## MgTiO3 (magnesium titanate), substitutional N on the O site in a sheet, 1 out of 18
WC results
net magnetic moment of the simulation cell (spin only): 1 μB
maximum site-projected spin moment: 0.267 μB

## Pt6Ta2Si (space group P-6)
PET-OMAD-S (machine-learned potential) results
C44: 16.14 GPa
maximum phonon frequency at Γ (simulation cell): 262.4 cm^-1

## MoReS4 (space group Pm)
r2SCAN+rVV10 results
remark: doubtful: it includes the strain energy of another functional's geometry
ΔHf: -0.73 eV/atom

## zinc-blende aluminum arsenide(110) surface (space group F-43m), thickness t = 10.0 Å
WC results
ionization energy: 5.27 eV
experimental value: AlAs (F-43m): ionisation energy = 6 eV

## TaNb5N6 (space group P-6m2)
DFT (PBEsol) results
near-Fermi-level density of states (DOS, window half-width ≈ 0.4 eV): 0.144 states/eV per atom

## Ta2O5 (tantalum pentoxide) (space group Cmmm), (010)-oriented surface, thickness t = 13.0 Å
DFT (PBE) results
calculated minimum direct band gap: 2.114 eV
experimental value: bulk Ta2O5 (Amm2): band gap = 4.0 eV (powder, diffuse reflectance)

## Cs2NaTaS4 (space group Fddd)
DFT (PBE) results
remark: doubtful: it includes the strain energy of another functional's geometry
ΔHf: -1.26 eV/atom

## GaB2As3 (space group P3m1), substitutional Si on the B site (site 1 of 2), 1 out of 8
PBE0 results
calculated largest spacing between adjacent energy levels near the Fermi level: 0.586 eV
calculated E_LUMO − E_HOMO: 0.000 eV

## Mg2Sn2As3(11-20) surface (space group R3m), thickness t = 8.1 Å
DFT (PBEsol) results
electron affinity: 3.72 eV

## TaWS3Te (space group P3m1), substitutional Al on the W site, 1 out of 4
DFT (PBE) results
remark: doubtful: it includes the strain energy of another functional's geometry
substitutional energy: 1.42 eV

## Mn2P2Se5S, sheet
SevenNet-l3i5 (machine-learned potential) results
remark: not the ground state; doubtful: the cell and its end members may not have kept one structure
E_mix (reference: MnPSe3 and MnPS3 sheets of the same type): 3.323 meV/atom

## SrTa3C6 (space group R3m)
PET-MAD-S 1.6 (machine-learned potential) results
C44: 15.81 GPa
maximum phonon frequency at Γ (simulation cell): 1384 cm^-1